First-principles data

Within r2SCANh, Ga₃InAsSb₃ (space group Pmm2) is found to have a calculated direct band gap of 0.574 eV.

Within LMBJ, MnMgSe₂ (space group P4̄m2) is found to have a maximum local spin moment of 4.262 μB.

AlRuZr₄C₂ (space group P6̄m2) was studied in DFT (r2SCAN), where its a equals 3.282 Å, its lattice parameter c equals 14.13 Å, its ρ_calc equals 6.510 g cm⁻³ and its mean NN distance equals 2.452 Å.

Within DFT (r2SCAN), AuCd4 (space group I4/mmm) is found to have a calculated E_g of 0.00 eV.

CuAu₂Sb (space group P4/mmm) was studied in MVS, where its density of states within about 0.2 eV of the Fermi energy equals 0.306 states/eV per atom and its Fermi velocity averaged over the Fermi surface equals 8.701 10⁵ m/s.

Within hybrid DFT (HSE06), Co6ZnGe (space group P4/mmm) (no spin) is found to have a density of states within about 0.2 eV of the Fermi energy of 0.318 states/eV per atom and a ΔE vs. the FM-initialized calculation of 1085 meV per Co atom.

InAgTeS (space group I2₁2₁2₁) (+1% uniaxial deformation along [100]) was studied in DFT (r2SCAN), where its cell volume per atom equals 29.0 Å^3/atom.

Experimentally, AgGaO2 (Pna21) has a volume of 13.59 Å³/atom (293 K, diffraction). Within DFT (LDA), α-AgGaO2 (space group R-3m) is found to have a cell volume per atom of 11.6 Å^3/atom.